Q: What does PBE0@PBE give for HfSnSi2O8 in P2 (under biaxial strain of +2% in the (010) plane)?
A: The calculated bandgap energy is 5.7 eV.

Task: estimate the HSE06@PBE result for Na2Bi2S3Se in Imm2.
Answer: calculated bandgap energy 1.1 eV

Task: estimate the r2SCAN result for VCoNiSi3 in R3m (+3.6% uniaxial strain along [0001]).
Answer: calculated bandgap energy 0.0 eV

Task: estimate the HSEsol result for IrAs3 in Im-3.
Answer: calculated bandgap energy 0.7 eV

Task: estimate the PBE0@PBE result for wurtzite LiF (biaxially strained by +2% in the (11-20) plane, cell otherwise fixed).
Answer: calculated bandgap energy 10.4 eV
When unstrained LiF (Fm-3m) is measured, the band gap is 13.7 eV (single crystal, direct).

Q: What does PBEsol give for Mn3AuZn2 in Cmmm (+1.6% uniaxial strain along [001], other dimensions held)?
A: The calculated bandgap energy is 0.0 eV.

Q: What does HSE06@PBE give for MgHg2Zn2S5 in Imm2?
A: The calculated bandgap energy is 2.0 eV.

Q: What does BLYP give for Pd2CuIn in P3m1 (same cell size and shape as Ag2CuIn)?
A: The calculated bandgap energy is 0.0 eV.

Q: What does PBE0 give for antifluorite K2O?
A: The calculated bandgap energy is 3.7 eV.

Q: What does LDA give for Cd2MnSeTe2 in Imm2 (under biaxial strain of -1% in the (001) plane)?
A: The calculated bandgap energy is 0.3 eV.

Q: What does revPBE+SOC give for Sn in Pm-3m?
A: The calculated bandgap energy is 0.0 eV.
In the lab, Sn (α, Fd-3m) shows a band gap of 0.0 eV (0 K).

Task: estimate the HSE06+D3(BJ)-ATM result for sperrylite (PtAs2).
Answer: calculated bandgap energy 0.7 eV
Measurements on it find a band gap of 0.5 eV.

Q: What does HSE06 give for MgZnO2 in P3m1 (P3m1 order with 50% unlike pairs)?
A: The calculated bandgap energy is 3.6 eV.
Experimentally, Mg0.5Zn0.5O (alloy) has a band gap of 4.5 eV (film, metastable solid solution).

Q: What does r2SCAN give for ZnTe in F-43m?
A: The calculated bandgap energy is 1.9 eV.
In the lab, it shows a band gap of 2.3 eV (300 K).

Task: estimate the LAK result for TiVC2 in R-3m.
Answer: calculated bandgap energy 0.0 eV

Task: estimate the B3LYP result for Ge3Sc2Se3Te3 in C2/m (+1.6% uniaxial strain along [001]) (remark: doubtful: the step to a band edge, which was taken from another method's bands, may not hold here).
Answer: calculated bandgap energy 1.4 eV

Q: What does PBE give for MnP2FeO6 in R3 (-1.5% biaxial strain in the (0001) plane)?
A: The calculated bandgap energy is 0.8 eV.

Task: estimate the r2SCAN result for rock-salt VC in Fm-3m (biaxially strained by +1.6% in the (001) plane, cell otherwise fixed).
Answer: calculated bandgap energy 0.0 eV
Experiment gives unstrained VC (NaCl type, Fm-3m) a band gap of 0 eV (a metal, no gap).

Task: estimate the GW (G0W0 from PBE) result for alpha-PbO2-type SnO2 in Pbcn.
Answer: calculated bandgap energy 2.0 eV
Experiment gives SnO2 (Pbcn) a band gap of 3.74 eV (film, optical transmission).

Q: What does PBE0@PBE give for MgZn3S2Se2 in P3m1?
A: The calculated bandgap energy is 3.4 eV.

Q: What does vdW-DF2 give for GeSiO4 in Cmmm (under biaxial strain of +0.8% in the (001) plane)?
A: The calculated bandgap energy is 1.5 eV.

Q: What does PW91 give for Ti2NbMoN4 in P3m1 (+0.5% strain applied along the [1-100] axis)?
A: The calculated bandgap energy is 0.0 eV.

Task: estimate the HSE03 result for ZnS in P63/mmc (on the lattice of NiS).
Answer: calculated bandgap energy 1.6 eV
Measurements on unstrained ZnS (cubic, F-43m) find a band gap of 3.68 eV (298 K).

Q: What does HSE06@PBE give for Al2GaBAs4 in P-42m (under biaxial strain of -1.2% in the (001) plane)?
A: The calculated bandgap energy is 1.2 eV.

Task: estimate the PBE result for AgCuO4 in Amm2.
Answer: calculated bandgap energy 0.0 eV

Task: estimate the HSE06@PBE result for W3MoS2Se6 in P3m1 (-2% strain applied along the [1-100] axis).
Answer: calculated bandgap energy 1.1 eV

Task: estimate the r2SCAN result for cubic ScPb2TaO6.
Answer: calculated bandgap energy 3.0 eV

Q: What does PBE give for Cu2NiSn in Pmmn (under biaxial strain of +4.5% in the (001) plane)?
A: The calculated bandgap energy is 0.0 eV.

Q: What does HSE03 give for LaCrAsS in P4/nmm?
A: The calculated bandgap energy is 0.0 eV.

Task: estimate the GW (G0W0 from PBE) result for w-BN in P63mc (under biaxial strain of +3% in the (0001) plane).
Answer: calculated bandgap energy 6.9 eV
Measurements on unstrained BN (hexagonal, P63/mmc) find a band gap of 5.9 eV (direct).

Task: estimate the HSE03 result for Hf3SnO8 in Pmmm.
Answer: calculated bandgap energy 3.3 eV

Task: estimate the HSE06 result for Hf2Sn2S7Se in Cm (+2% uniaxial strain along [001]).
Answer: calculated bandgap energy 0.9 eV